DFT-PBEsol run on HoCuAs₂ in P4/nmm finished: a-axis length = 3.872 angstrom, lattice constant c = 9.553 angstrom, density = 8.772 g cm⁻³, average nearest-neighbor distance = 2.642 angstrom, shortest interatomic distance d_min = 2.463 angstrom; vs observed: a = 3.868 Å (powder X-ray diffraction)
DFT (LDA) run on CoPbO₆At in P312, neutral O vacancy, 27-atom simulation cell finished: theoretical maximum bandgap in the neighbourhood of the Fermi energy = 0.380 eV, theoretical energy gap between occupied and unoccupied states = 0.000 eV
DFT-PBEsol run on CsBi₂Br₇ in P1̄, neutral Br vacancy (site 4 of 7), 40-atom simulation cell finished: total spin moment m_s of the cell = 1 μ_B, maximum atom-resolved spin moment = 0.167 μ_B
DFT-r2SCAN run on Co₂Ni₃Al₂ in C2/m, (100) face, thickness t = 7.5 Å (remark: doubtful) finished: workfunction = 4.15 eV
DFT-r2SCAN run on ZrNb₃Al₂C₂ in P3m1, (112̄0) face, thickness t = 7.8 Å finished: N(E) within ~0.2 eV of E_F = 0.536 states/eV per atom
vdW-DF3-opt2 run on Hf₃C₂N in P3̄m1, (101̄0) face, thickness t = 11.2 Å finished: theoretical VBM–CBM gap = 0.00 eV
SG4 run on VWTaC₃ in P3m1, (112̄0) face, thickness t = 7.6 Å finished: workfunction = 4.18 eV
PBEsol+DMFT run on Fe₆GaSi in P4/mmm, Os substitutional on Fe (site 2 of 3), dopant: Os, 8.33% finished: long-time d-shell moment in the paramagnet (maximum over sites) = 2.352 μ_B, largest unscreened (instantaneous) d-shell local moment = 2.625 μ_B